Computed values

hybrid DFT (HSE06) gives tetragonal intermetallic HfZr4Zn (space group P4/mmm) (remark: doubtful: it includes the strain energy of another functional's geometry) an enthalpy of formation of -0.04 eV/atom.
MACE-MPA-0 (machine-learned potential) gives LaLuTa2O8 (space group C2) (remark: without LO-TO splitting) a maximum zone-center phonon frequency (no LO-TO splitting) of 785 cm^-1.
DFT (r2SCAN) gives chalcostibite copper antimony disulfide (space group Pnma) (-1% biaxial strain in the (001) plane) an a-axis lattice constant of 6.022 angstrom, a lattice constant b of 3.754 angstrom, a c lattice constant of 14.69 angstrom, a crystallographic density D_x of 4.990 g cm⁻³, a ⟨d_NN⟩ of 2.320 angstrom and a distance from copper to the closest atom in its first coordination shell of 2.274 angstrom. When CuSbS2 (Pnma) is measured, a = 6.018, b = 3.796, c = 14.495 Å (diffraction, on the paper's own axes). When unstrained CuSbS2 (chalcostibite, Pnma) is measured, the density is 5.011 g/cm³ (calculated from X-ray cell).
DFT-PBEsol gives α-PbBiVO5 (at 10 GPa) an a-axis lattice constant of 5.381 angstrom, a lattice constant b of 6.712 angstrom, a c lattice constant of 7.038 angstrom, a crystallographic density D_x of 8.613 g cm⁻³, a ⟨d_NN⟩ of 1.898 angstrom and a distance from oxygen to the closest atom in its first coordination shell of 1.690 angstrom. Experimentally, PbBiVO5 (P-1) has a = 5.609, b = 7.111, c = 7.298 Å (298 K, X-ray and neutron diffraction, on the paper's own axes).